C4F6 (space group R-3m), +2% biaxial strain in the (0001) plane
functional: HSE06+D3
calculated band gap: 7.74 eV

LuTaSe4 (space group P2/c)
functional: HSE12s
calculated band gap: 1.14 eV

BaSn2Te3 (space group P-3m1), +2.4% uniaxial strain along [0001]
functional: HSE06
calculated band gap: 1.01 eV

cubic Na3SbSe4 (space group I-43m), at 6 GPa
functional: GW (G0W0@PBE)
calculated band gap: 1.70 eV

kesterite copper zinc tin sulphide, -2.4% [110] uniaxial strain
functional: HSE06
calculated band gap: 1.49 eV

LaIr2Ga2 (space group I4/mmm)
functional: rev-vdW-DF2
calculated band gap: 0.00 eV

Pd3AuSn6 (space group R-3m)
functional: HSEsol
calculated band gap: 0.00 eV

SrZn5P4 (space group P-3m1)
functional: LDA (VWN)
calculated band gap: 0.00 eV

Zr4ZnSnC2 (space group P-6m2)
functional: BEEF-vdW
calculated band gap: 0.00 eV

BaSrAg2O8 (space group P1)
functional: r2SCAN
calculated band gap: 0.98 eV

SnO (tin(II) oxide) (space group Cmce)
functional: HSE06@PBE
calculated band gap: 2.09 eV
measured: SnO (P4/nmm): band gap 0.7 eV

TaMo2 (space group Fd-3m)
functional: PBEsol
calculated band gap: 0.00 eV

MgCrIn4Se8 (space group R3m)
functional: HSE12s
calculated band gap: 0.00 eV

CaGa4O7 (space group C2/c)
functional: HSE06
calculated band gap: 4.44 eV

Mn2Ni2Au (space group P4/mbm), with the lattice vectors of Ti2Ni2Au
functional: HISS
calculated band gap: 0.00 eV

Cr2Ru (space group Fd-3m), at a pressure of 1.5 GPa
functional: optB88-vdW
calculated band gap: 0.00 eV

CrTa2Se4 (space group C2/m)
functional: PBEsol+DMFT
calculated band gap: 0.00 eV

Li6PO5Br (space group F-43m), +0.5% biaxial strain in the (001) plane
functional: rSCAN
calculated band gap: 6.06 eV

Li5AsO5 (space group C2/m)
functional: r2SCAN
calculated band gap: 3.52 eV

C11H17NS3 (space group P1)
functional: GW (G0W0@r²SCAN)
calculated band gap: 5.80 eV

Co2Al3 (space group P-3m1), on the lattice of Co2Ga3
functional: HSE06
calculated band gap: 0.00 eV

TiAu3 (space group Pmmn)
functional: HSE06
calculated band gap: 0.00 eV

Ce4PdPtN4 (space group Cmmm)
functional: r2SCAN
calculated band gap: 0.00 eV

KNiRhCl6 (space group P-31c)
functional: N12-SX
calculated band gap: 3.76 eV